First-principles data

r2SCAN gives ZrCS [C2/m, #12] a DOS near EF (about ±0.2 eV) of 0.223 states/eV per atom.
vdW-DF2 predicts that PbTiI6 [R3, #146] has a formation energy per atom of -1.28 eV per atom.
r2SCAN predicts that Y2CdP2Br2 [R3m] (-1.5% biaxial strain in the (0001) plane) has a mean atomic volume of 28.9 Å³/atom.
PBEsol predicts that ScBP2 [Amm2, #38] has an a of 16.96 angstrom, a cell length b of 5.425 angstrom, a unit-cell edge length c of 5.381 angstrom, a ρ_calc of 3.159 g/cm³, a mean NN distance of 2.039 angstrom and a smallest first-neighbour distance of boron of 1.838 angstrom.
PET-MAD-S 1.6 (machine-learned potential) predicts that In2Ga3AlN6 [P3m1] has a lowest zone-centre optic mode frequency (negative when imaginary) of 56.69 cm-1.
PET-OMat-S+D3(BJ) (machine-learned potential) predicts that NbAs [I41md] (+1.5% uniaxial strain along [100]) has a mean atomic volume of 17.3 Å³/atom. In experiments on unstrained NbAs (I41md), the volume is 17.39 Å³/atom (diffraction).
PET-OMAD-S (machine-learned potential) gives ZrSSe [C2, #5] a mean atomic volume of 23.7 Å³/atom.
PET-OMat-S (machine-learned potential) predicts that HfNiSi4 [R-3m] has a mean atomic volume of 15.7 Å³/atom.
PBEsol gives TiNiSi2 [P4/mmm, #123] a lowest zone-centre optic mode frequency (negative when imaginary) of 62.89 cm-1.
PBE0 predicts that Li2PbO2 [C2/c, #15] has a calculated lowest direct band-gap energy E_dir of 4.221 eV.
LDA gives ScYN2 [P4/mmm, #123] a VRH shear modulus G of 147.7 GPa, a Young's modulus (Voigt–Reuss–Hill average) of 354.9 GPa, a c11 of 391.0 GPa, a c12 of 107.2 GPa, a c13 of 94.40 GPa and a c33 of 409.2 GPa.
Stillinger-Weber (force field) predicts that a 2D form of MoSTe (remark: without LO-TO splitting) has a maximum zone-center phonon frequency (no LO-TO splitting) of 485 cm-1.
PBE predicts that LiAlTi2O6 [Pmm2, #25] (at p = 6 GPa) (remark: doubtful) has a mh* (harmonic average over directions) of 1.531 m_e.
PBE predicts that a sheet of BiScSTe2 has an average in-plane Young's modulus Y2D of 63.40 N/m.
optB88-vdW gives CdI2-type hafnium diselenide a c33 of 39.37 GPa, a c44 of 10.27 GPa and a ν_VRH of 0.233.
PBEsol gives Ba3SrSi8 [R32, #155] (-0.8% (11-20) biaxial strain) a calculated energy band gap of 0.00 eV.